Simulation summary

PET-OMat-S (machine-learned potential) predicts that tetragonal La1 Li1 O7 Ta2 (I-4m2, no. 119) has an atomic volume of 14.0 A^3/atom.
DFT (PBEsol) gives LaVO3 (Pm-3m) an atomic volume of 11.3 A^3/atom. Experiment gives it a volume of 11.96 Å³/atom (diffraction).
DFT (PBE) gives cubic Ge1 Ru1 (F-43m, no. 216) an E − E(P213) of 795.6 meV/atom.
DFT (PBEsol) gives monoclinic Al1 O4 Ta1 (Pc, no. 7) a calculated band-gap energy of 3.18 eV.
DFT (PBE) gives β-quartz SiO2 (remark: without LO-TO splitting) a highest-frequency Γ mode without LO–TO splitting of 1163 cm^-1. Measurements on SiO2 (rutile (stishovite), P42/mnm) find a highest zone-centre phonon of 967 cm⁻¹ (Raman scattering).
DFT (PBE) predicts that hexagonal P2 Te1 (P6_3/mmc, no. 194) (lattice parameters set to WP2 values) (remark: without LO-TO splitting) has a highest-frequency Γ mode without LO–TO splitting of 737 cm^-1.
DFT (PBE) gives tetragonal O4 Si1 Zr1 (P-4m2, no. 115) (remark: doubtful: it includes the strain energy of another functional's geometry) a ΔEf of -2.50 eV atom⁻¹. Experimentally, O4 Si1 Zr1 (zircon, I41/amd) has a formation enthalpy of -486 kcal/mol (298 K).
r2SCAN+rVV10 gives trigonal S2 Se1 Te1 Ti2 (P3m1, no. 156) a density of states N(E) averaged over approximately EF ± 0.2 eV of 0.310 states/eV per atom.
PET-MAD-S 1.6 (machine-learned potential) predicts that tetragonal Ba3 Te7 Zr2 (I4/mmm, no. 139) has a ΔEf of -1.50 eV atom⁻¹.
SevenNet-0+D3(BJ) (machine-learned potential) predicts that triclinic Be2 Cd3 S6 Zn1 (P1, no. 1) has an isotropic shear modulus μ (Hill approximation) of 25.43 GPa, a Hill-averaged Young's modulus of 68.02 GPa, a ν (Hill average) of 0.337, a speed of sound (longitudinal, polycrystalline) of 4.925 km s⁻¹, a transverse sound velocity vt of the polycrystalline aggregate of 2.441 km s⁻¹ and a θD from elastic constants of 301.1 K.
SevenNet-0 (machine-learned potential) predicts that half-Heusler ScPtSb (remark: without LO-TO splitting) has a highest-frequency Γ mode without LO–TO splitting of 164 cm^-1.
DFT (PBEsol) predicts that tetragonal C2 Hf2 N1 Ti1 (I4mm, no. 107) (-3% strain applied along the [110] axis) has a length of lattice vector a of 3.126 Å, a unit cell dimension c of 13.56 Å, a ρ of 11.11 g cm⁻³, an average nearest-neighbor distance ⟨dNN⟩ of 2.171 Å, a minimum first-shell coordination distance d_min of N of 2.171 Å and a longest N bond length in the first coordination shell of 2.345 Å.
DFT-LDA gives K4ZnP2 (C2221) (+4.5% biaxial strain in the (001) plane) (remark: doubtful) a reciprocal of the direction-averaged inverse hole effective mass of 1.426 mₑ.
MACE-MPA-0 (machine-learned potential) predicts that an atomically thin sheet of Se4 Ti1 W1 (remark: without LO-TO splitting) has a highest-frequency Γ mode without LO–TO splitting of 312 cm^-1.
DFT-LDA predicts that monoclinic Bi3 Sb1 (Pm, no. 6) (+0.75% strain applied along the [001] axis) has a calculated band-gap energy of 0.00 eV.
DFT (PBEsol) gives orthorhombic Nb1 Si2 Ta1 (Pmm2, no. 25) (-2% strain applied along the [001] axis) a longest Ta bond length in the first coordination shell of 3.260 Å and an average transverse strain of 0.532 %.
DFT (PBEsol) predicts that α-quartz-type AlPO4 (+3% strain along the [11-20] axis, no transverse cell relaxation) has a ΔE vs. the undeformed cell of 1.678 meV/atom and a stress along the uniaxial loading direction (positive for tension) of 1.858 GPa.
SevenNet-l3i5 (machine-learned potential) predicts that Li4NbZn3O8 (R-3m) has an atomic volume of 9.9 A^3/atom.
LAK predicts that monoclinic C2 Hf5 N3 (C2/m, no. 12) (remark: doubtful: it includes the strain energy of another functional's geometry) has a ΔEf of -1.60 eV atom⁻¹.
DFT (PBEsol) predicts that an atomically thin sheet of O6 Re1 W1 (remark: doubtful) has a work function φ of 5.85 eV.
DFT (PBE) predicts that anatase HfO2 has an atomic volume of 14.3 A^3/atom. In the lab, HfO2 (P21/c) shows a volume of 11.53 Å³/atom (diffraction).
PBE+D3(BJ) predicts that orthorhombic Al1 B2 N3 (Amm2, no. 38) (pressure: 1 GPa) has a calculated minimum direct band gap of 2.549 eV.
PBE+D3(BJ) predicts that beta-GaS ((0001) plane strained biaxially by +1.5%) has an atomic volume of 21.9 A^3/atom. In experiments on unstrained GaS (P63/mmc), the volume is 21.57 Å³/atom (diffraction).
DFT (PBEsol) gives hexagonal S1 Zn1 (P6_3mc, no. 186) ((11-20) plane strained biaxially by +1.6%) a perpendicular strain ε⊥ along the (11-20) normal of -1.197 %.